DFT results

Ge4Sn2S4TeSe (Amm2) / PET-OMAD-S (machine-learned potential) / ΔHf: -0.3 eV per atom
CoNi₃Sn₈ (P4/mmm) / PBE / density of states within about 0.4 eV of the Fermi energy: 0.394 states/eV per atom
L10 PtFe (P4/mmm) / PBEsol (remark: not the ground state) / lattice parameter a: 2.701 Å / c: 3.651 Å / density: 15.65 g/cm3 / mean NN distance: 2.642 Å / shortest Fe–neighbor distance in the first coordination shell: 2.642 Å / first-shell Fe bond distance (max.): 2.701 Å; vs measured: a = 2.722, c = 3.7 Å; PtFe (tetraferroplatinum, tetragonal, P4/mmm): density 15.16 g/cm³
C₃Ge₃Sn₂ (Pm) / PBE / density of states at the Fermi level: 0.360 states/eV per atom
Cu₃NbS₂Se₂ (Cmm2), ε_biax = -1% in the (001) plane / PBE (remark: doubtful) / electron effective mass m*: 1.17 m₀
C₂GeO₆ (C222) / r2SCAN / electron effective mass m*: 0.67 m₀
cubic perovskite KZnF3 (Pm-3m), -2.4% uniaxial strain along [001] / HSE06 / calculated lowest direct bandgap: 7.447 eV
InGa2P3 (I-4m2) / PBEsol / volume: 22 Å^3/atom
zinc-blende InP (F-43m), +2% biaxial strain in the (001) plane, other dimensions held / PET-OMat-S+D3(BJ) (machine-learned potential) (remark: without LO-TO splitting) / ω_max(Γ): 282 cm^-1; vs measured: unstrained InP (zinc blende, F-43m): highest zone-centre phonon 305 cm⁻¹ (single crystal, 300 K, Raman scattering)
ordered Sn₀.₄Ge₀.₆Te (C2/m) / PBE / ΔHf: -0.2 eV per atom
magnesium plumbide (Mg₂Pb) (Fm-3m) / PBE / polycrystalline shear modulus in the Voigt-Reuss-Hill approximation: 19.07 GPa / isotropic Young's modulus in the Voigt–Reuss–Hill (VRH) scheme: 48.07 GPa / second-order elastic constant C11: 54.30 GPa / second-order elastic constant C12: 22.95 GPa / second-order elastic constant C44: 21.74 GPa / Poisson's ratio (Voigt–Reuss–Hill average): 0.260; vs measured: shear modulus 28.3 GPa, Young's modulus 68.2 GPa, C11 71.7 GPa, C12 22.1 GPa, C44 30.9 GPa, Poisson's ratio 0.21
AlN₄Y₃ (I4/mmm), ordered Immm structure with 50% unlike-atom pairs / PBEsol / ΔHf: -1.5 eV per atom
AlGaInSb₃ (Cm), ordered Cm structure with 57% unlike-atom pairs / PET-OMat-S (machine-learned potential) / compression modulus: 42 GPa
niobium phosphide (NbP) (I4₁md), -2% uniaxial deformation along [110] / PBEsol / mean ε_trans: 0.515 %
marcasite-type ruthenium diarsenide, +1% uniaxial deformation along [010] / HSE06@PBE (remark: doubtful: the k-points may have missed a band edge, or a crossing of bands) / calculated electronic band gap: 1.1 eV; vs measured: unstrained RuAs2 (Pnnm): band gap 0.69 eV (powder, temperature-dependent resistivity)
ordered Hf₀.₂₅Zr₀.₇₅O₂ (Pmm2), ε_biax = +3% in the (010) plane / PBE / lowest zone-centre optic mode frequency (negative when imaginary): -92.43 cm^-1
VWZr (Imma), ε_biax = -1.5% in the (001) plane / rev-vdW-DF2 / volume: 17 Å^3/atom
InGaSSe (P3m1), +2.4% biaxial strain in the (0001) plane / PBE+D3(BJ) / volume: 26 Å^3/atom
ordered Ga₀.₇₅Al₀.₂₅N (R-3m), ε_biax = +0.75% in the (0001) plane / PET-OMat-S (machine-learned potential) / E_strain: 1.794 meV per atom / average of the two in-plane principal stresses (tension taken as positive): 4.016 GPa
AlCuN₂Rb (P-4m2), ε_biax = -0.5% in the (001) plane / AM05 / net magnetization: 0.1 Bohr magnetons per atom
zinc blende aluminium phosphide, +3% uniaxial deformation along [001] / PBEsol / total (electronic + ionic) dielectric constant: 11; vs measured: unstrained AlP (zincblende, F-43m): static permittivity 9.8 (298 K)
AlInN₆Sc₃Y (Pmm2) / PBEsol / lattice parameter a: 3.194 Å / b-axis lattice constant: 4.576 Å / c: 9.526 Å / density: 5.362 g/cm3 / mean NN distance: 2.221 Å / shortest N–neighbor distance in the first coordination shell: 2.145 Å
CMo₂P₃Ru₂ (P3m1), ε_biax = +2.25% in the (0001) plane / PBE / density of states within about 0.2 eV of the Fermi energy: 0.629 states/eV per atom / E_strain: 13.49 meV per atom / average of the two in-plane principal stresses (tension taken as positive): 7.162 GPa
Bi2SbSe3 (P-3m1) / PBEsol / volume: 26 Å^3/atom